{"compound": "TiAl", "space_group": "No. 187", "method": "LAK", "cell volume per atom [Å³/atom]": 16.9}
{"compound": "Co₂GeSi", "space_group": "No. 4", "system": "uniaxial strain ∥ [001]: -1.5%", "method": "PBE", "cell volume per atom [Å³/atom]": 11.6}
{"compound": "Cu₂ScAlO₄", "space_group": "No. 12", "system": "uniaxial strain ∥ [010]: +0.5%", "method": "r2SCAN", "cell volume per atom [Å³/atom]": 11.4}
{"compound": "In₂O₃", "space_group": "No. 60", "method": "MACE-MPA-0 (machine-learned potential)", "cell volume per atom [Å³/atom]": 12.8, "experimental value": "In2O3 (R-3c): volume 12.61 Å³/atom (diffraction)"}
{"compound": "Pb₂AlTaO₆", "space_group": "No. 123", "method": "PBEsol", "cell volume per atom [Å³/atom]": 12.2}
{"compound": "Sr₂SnTiO₆", "space_group": "No. 87", "system": "ε_biax = -1% in the (100) plane", "method": "PET-MAD-S 1.6 (machine-learned potential)", "cell volume per atom [Å³/atom]": 12.4}
{"compound": "Ti₃MoAl₈", "space_group": "No. 38", "system": "uniaxial strain ∥ [100]: +1.5%", "method": "EAM (force field)", "cell volume per atom [Å³/atom]": 17.2}
{"compound": "LaAlO₃", "space_group": "No. 74", "system": "ε_biax = -3% in the (001) plane", "method": "PET-OMat-S (machine-learned potential)", "cell volume per atom [Å³/atom]": 10.7, "experimental value": "unstrained LaAlO3 (Pm-3m): volume 11.08 Å³/atom (diffraction)"}
{"compound": "SiSn", "space_group": "No. 194", "method": "GFN1-xTB (tight binding)", "cell volume per atom [Å³/atom]": 19.0}
{"compound": "CaCd₂Sb₂", "space_group": "No. 164", "method": "PET-OMat-S (machine-learned potential)", "cell volume per atom [Å³/atom]": 29.5, "experimental value": "volume 28.44 Å³/atom (diffraction)"}
{"compound": "bcc Bi", "method": "PBE+D3(BJ)", "cell volume per atom [Å³/atom]": 30.0, "experimental value": "Bi (R-3m): volume 34.99 Å³/atom (4 K, diffraction)"}
{"compound": "Ni₃As₄O₁₄", "space_group": "No. 2", "method": "PBE+U", "cell volume per atom [Å³/atom]": 12.6}
{"compound": "MgCoO₂", "space_group": "No. 166", "system": "pressurized to 6 GPa", "method": "rigid-ion Morse (force field)", "cell volume per atom [Å³/atom]": 9.2}
{"compound": "V₂SiC", "space_group": "No. 123", "method": "PET-OMAD-S (machine-learned potential)", "cell volume per atom [Å³/atom]": 11.4}
{"compound": "Cd5STe4", "space_group": "R3m", "system": "+0.8% uniaxial strain along [11-20]", "method": "PBEsol", "cell volume per atom [Å³/atom]": 32.3}
{"compound": "WCoAl", "space_group": "P3112", "method": "LDA", "cell volume per atom [Å³/atom]": 12.9}
{"compound": "A15 Nb3Al", "space_group": "Pm-3n", "system": "-0.5% uniaxial strain along [110]", "method": "PET-OMat-S (machine-learned potential)", "cell volume per atom [Å³/atom]": 17.7}
{"compound": "HfSnN₂F₂", "space_group": "No. 115", "method": "rVV10", "cell volume per atom [Å³/atom]": 12.4}
{"compound": "MgZn2O3", "space_group": "P63mc", "method": "MACE-MPA-0 (machine-learned potential)", "cell volume per atom [Å³/atom]": 12.3}
{"compound": "MgZn₃O₄", "space_group": "No. 8", "method": "MACE-MPA-0 (machine-learned potential)", "cell volume per atom [Å³/atom]": 12.3}
{"compound": "ZnTeO4", "space_group": "F-43m", "method": "PBEsol", "cell volume per atom [Å³/atom]": 26.3}
{"compound": "SiGe", "space_group": "No. 156", "system": "ε_biax = -1% in the (101̄0) plane", "method": "r2SCAN", "cell volume per atom [Å³/atom]": 21.1}
{"compound": "BaSrZr₂O₆", "space_group": "No. 38", "method": "PET-MAD-S 1.6 (machine-learned potential)", "cell volume per atom [Å³/atom]": 14.5}
{"compound": "SnGe4S2Se3", "space_group": "R3m", "method": "LDA", "cell volume per atom [Å³/atom]": 21.2}